Compound & Space group & Theory & Remark & Result & experimental value \\
\hline
Er$_8$Eu$_7$SrTe$_{16}$ & No. 166 & r2SCAN+rVV10 & 4f moments left out; the magnetic order is undecided & largest local moment 6.90 Bohr magnetons; net magnetization 0.08 T; absolute spin polarisation at the Fermi level 0.00 %; ferromagnetic stabilization energy relative to the lowest competing magnetic order -1 meV per magnetic atom & - \\
Ni$_9$CuO$_{10}$ & No. 2 & r2SCAN+U & the magnetic order is undecided & largest local moment 1.66 Bohr magnetons; net magnetization 0.06 T & - \\
VCd$_{11}$Hg$_{12}$O$_{24}$ & No. 12 & r2SCANh & the magnetic order is undecided & largest local moment 1.52 Bohr magnetons; net magnetization 0.03 T & - \\
Al$_{12}$Fe$_7$ & No. 2 & r2SCAN & - & largest local moment 2.40 Bohr magnetons; net magnetization 0.00 T; absolute spin polarisation at the Fermi level 0.00 %; ferromagnetic stabilization energy relative to the lowest competing magnetic order -6 meV per magnetic atom & - \\
Ti$_7$Al$_2$O$_{15}$ & No. 12 & r2SCAN & the magnetic order is undecided & largest local moment 0.40 Bohr magnetons; net magnetization 0.15 T; absolute spin polarisation at the Fermi level 89 %; ferromagnetic stabilization energy relative to the lowest competing magnetic order 2 meV per magnetic atom & - \\
La6RuBi2 & P-62m & r2SCAN+rVV10 & - & largest local moment 0.35 Bohr magnetons; net magnetization 0.10 T; absolute spin polarisation at the Fermi level 14 %; ferromagnetic stabilization energy relative to the lowest competing magnetic order 23 meV per magnetic atom & - \\
MoCd$_{31}$O$_{16}$Te$_{16}$ & No. 5 & r2SCAN & the magnetic order is undecided & largest local moment 0.50 Bohr magnetons; net magnetization 0.01 T; absolute spin polarisation at the Fermi level 3 %; ferromagnetic stabilization energy relative to the lowest competing magnetic order 0.0 meV per magnetic atom & - \\
MnGd$_6$Po$_2$ & No. 189 & r2SCAN & - & largest local moment 7.58 Bohr magnetons; net magnetization 1.93 T; absolute spin polarisation at the Fermi level 25 %; ferromagnetic stabilization energy relative to the lowest competing magnetic order -143 meV per magnetic atom & - \\
TcSc$_{16}$Bi$_{15}$O$_{48}$ & No. 146 & r2SCAN & the magnetic order is undecided & largest local moment 1.25 Bohr magnetons; net magnetization 0.02 T; ferromagnetic stabilization energy relative to the lowest competing magnetic order 0.0 meV per magnetic atom & - \\
CrSI & No. 59 & r2SCAN & the magnetic order is undecided & largest local moment 2.81 Bohr magnetons; net magnetization 0.43 T; ferromagnetic stabilization energy relative to the lowest competing magnetic order 0.0 meV per magnetic atom & - \\
IrAl$_8$Ca$_3$O$_{16}$ & No. 8 & r2SCAN & the magnetic order is undecided & largest local moment 2.00 Bohr magnetons; net magnetization 0.12 T; ferromagnetic stabilization energy relative to the lowest competing magnetic order -1 meV per magnetic atom & - \\
CrScB$_4$ & No. 55 & r2SCAN & - & largest local moment 1.43 Bohr magnetons; net magnetization 0.00 T; absolute spin polarisation at the Fermi level 0.00 %; ferromagnetic stabilization energy relative to the lowest competing magnetic order -167 meV per magnetic atom & - \\
CuRb$_2$F$_5$ & No. 123 & r2SCAN & - & largest local moment 1.15 Bohr magnetons; net magnetization 0.00 T; ferromagnetic stabilization energy relative to the lowest competing magnetic order -175 meV per magnetic atom & - \\
CaCu5-type Ni$_5$La & No. 191 & r2SCAN & - & largest local moment 0.50 Bohr magnetons; net magnetization 0.25 T; absolute spin polarisation at the Fermi level 56 %; ferromagnetic stabilization energy relative to the lowest competing magnetic order 26 meV per magnetic atom & - \\
MnFe3Si8 & P4/mmm & r2SCAN & the magnetic order is undecided & largest local moment 0.72 Bohr magnetons; net magnetization 0.09 T; absolute spin polarisation at the Fermi level 8 %; ferromagnetic stabilization energy relative to the lowest competing magnetic order 7 meV per magnetic atom & - \\
monoclinic V$_2$MnO$_6$ & - & r2SCAN+rVV10 & - & largest local moment 3.91 Bohr magnetons; net magnetization 0.00 T; ferromagnetic stabilization energy relative to the lowest competing magnetic order -1 meV per magnetic atom & - \\
CrO(PO4) & P4/n & r2SCAN+U+rVV10 & - & largest local moment 0.83 Bohr magnetons; net magnetization 0.15 T; ferromagnetic stabilization energy relative to the lowest competing magnetic order 1 meV per magnetic atom & - \\
Li7W5O16 & P1 & r2SCAN+U & - & largest local moment 0.87 Bohr magnetons; net magnetization 0.00 T & - \\
Ga$_3$Mn$_2$ & No. 65 & r2SCAN & - & largest local moment 3.32 Bohr magnetons; net magnetization 0.00 T; absolute spin polarisation at the Fermi level 0.00 %; ferromagnetic stabilization energy relative to the lowest competing magnetic order -37 meV per magnetic atom & - \\
Al$_8$Fe$_4$Hf & No. 139 & r2SCAN & - & largest local moment 1.84 Bohr magnetons; net magnetization 0.40 T; absolute spin polarisation at the Fermi level 12 %; ferromagnetic stabilization energy relative to the lowest competing magnetic order 9 meV per magnetic atom & - \\
grattarolaite (Fe$_3$O$_7$P) & - & HSE06 & - & largest local moment 3.89 Bohr magnetons; net magnetization 0.00 T; ferromagnetic stabilization energy relative to the lowest competing magnetic order -160 meV per magnetic atom & ordered moment = 4.3 μB (rhombohedral, non-centrosymmetric, powder, for Fe) \\
PbIn$_2$Mg$_3$Gd$_3$ & No. 189 & r2SCAN+rVV10 & - & largest local moment 7.20 Bohr magnetons; net magnetization 1.10 T; absolute spin polarisation at the Fermi level 77 %; ferromagnetic stabilization energy relative to the lowest competing magnetic order 12 meV per magnetic atom & - \\
cubic double perovskite TaYbBa$_2$O$_6$ & - & r2SCAN+rVV10 & the magnetic order is undecided & largest local moment 0.94 Bohr magnetons; net magnetization 0.08 T; ferromagnetic stabilization energy relative to the lowest competing magnetic order 0.0 meV per magnetic atom & - \\
W$_2$BaO$_6$ & No. 12 & r2SCAN+U & the magnetic order is undecided & largest local moment 0.45 Bohr magnetons; net magnetization 0.17 T; ferromagnetic stabilization energy relative to the lowest competing magnetic order 0.0 meV per magnetic atom & - \\